Calculated properties

compound  symmetry  case  theory  remark  highest Γ-point phonon frequency [cm^-1]  expt.
IrGe2  P6/mmm  -  DFT (PBEsol)  without LO-TO splitting  189  -
Al1 Nb3 Ru4  #65  -  SevenNet-0 (machine-learned potential)  doubtful: it relaxed to a cell whose proportions differ from the given one's by over 8%; without LO-TO splitting  269  -
Ba1 Bi1 O6 V1  #149  -  r2SCAN meta-GGA  without LO-TO splitting  671  -
VS  Pnma  -  r2SCAN meta-GGA  without LO-TO splitting  405  -
Ti3PtSe8  P-3m1  -  rVV10  without LO-TO splitting  283  -
Al2 As2 Bi3 In3  #44  -  DFT (PBEsol)  without LO-TO splitting  306  -
P1 S1  #15  at 3 GPa  HSE06+D3  without LO-TO splitting  498  -
Zr2GaP  Cmcm  -  HSE06 hybrid DFT  without LO-TO splitting  410  -
Ni2Al  Cmc21  at 10 GPa  HISS  without LO-TO splitting  393  -
O6 Os1 Ru1 Sr1  #149  -  r2SCAN meta-GGA  doubtful: the cells may be in different spin or electronic states, so their differences needn't come from the stated change; without LO-TO splitting  694  -
AsGaO2S  P4mm  -  rVV10  without LO-TO splitting  551  -
ordered Mg$_{0.4}$Zn$_{0.6}$S$_{0.8}$Se$_{0.2}$  #119  -  PET-MAD-S 1.6 (machine-learned potential)  without LO-TO splitting  396  -
ordered Sn$_{0.25}$Ge$_{0.75}$  #166  +3% uniaxial strain along [11-20]  DFT (PBEsol)  without LO-TO splitting  260  -
As1 Ca1 Li1  #139  -  DFT (PBEsol)  without LO-TO splitting  361  -
Ir1 Li1 Te2  #164  +2.25% shear strain between [11-20] and [1-100]  BEEF-vdW  doubtful: the differences between the cells may be largely numerical noise or rounding; without LO-TO splitting  310  -
Ag2SnF6  P-31m  -  PET-MAD-S 1.6 (machine-learned potential)  without LO-TO splitting  555  -
PbB2HfS6  R-3  -  r2SCAN meta-GGA  without LO-TO splitting  820  -
Eu1 Ni3  #166  -  SevenNet-0 (machine-learned potential)  without LO-TO splitting  249  -
chalcopyrite CuGaSe2  I-42d  at 0.5 GPa  DFT (PBEsol)  without LO-TO splitting  246  CuGaSe2 (chalcopyrite, I-42d) at ambient pressure: highest zone-centre phonon 273 cm⁻¹ (single crystal, E mode, Raman)
Al2 La6 O1  #225  +1.5% uniaxial strain along [110]  HISS  without LO-TO splitting  308  -
Cu3Au-type Ni$_{3}$Mn  -  on the lattice of Ni3Pd  HSE06 hybrid DFT  without LO-TO splitting  240  -
NiPdZn2As2  P-4m2  -  HSE06 hybrid DFT  without LO-TO splitting  233  -
PbO2  Pnnm  at 1.5 GPa  r2SCAN meta-GGA  without LO-TO splitting  649  PbO2 (P42/mnm) at ambient pressure: highest zone-centre phonon 653 cm⁻¹ (Raman)
LiThNSe  R-3m  +4.5% shear strain between [11-20] and [1-100]  MACE-MPA-0+D3(BJ) (machine-learned potential)  without LO-TO splitting  552  -
Hf1 Ti2 Zn1  #123  -  PET-MAD-S 1.6 (machine-learned potential)  doubtful: it relaxed to a cell whose proportions differ from the given one's by over 8%; without LO-TO splitting  222  -
Co1 N1 Pd1 Pt2  #123  on the lattice of CoPdNi2N  r2SCAN meta-GGA  without LO-TO splitting  709  -
Al1 Ga2 N1 P2  #119  -3% uniaxial strain along [001]  DFT (PBEsol)  without LO-TO splitting  508  -
ordered Hg$_{0.25}$Zn$_{0.75}$Se$_{0.5}$Te$_{0.5}$  #160  -1% uniaxial strain along [1-100]  r2SCAN meta-GGA  without LO-TO splitting  221  -
Bi1 K2 Te4 Y1  #10  -  PET-OMat-S (machine-learned potential)  without LO-TO splitting  158  -
C1 N5 Ti2 V4  #156  -  PET-OMat-S (machine-learned potential)  without LO-TO splitting  731  -
CsCl-type RhIn  Pm-3m  +0.8% biaxial strain in the (110) plane  HSE06 hybrid DFT  without LO-TO splitting  179  -
Cd1 Ir1 Pb1 Rh1  #216  -  DFT-LDA  without LO-TO splitting  170  -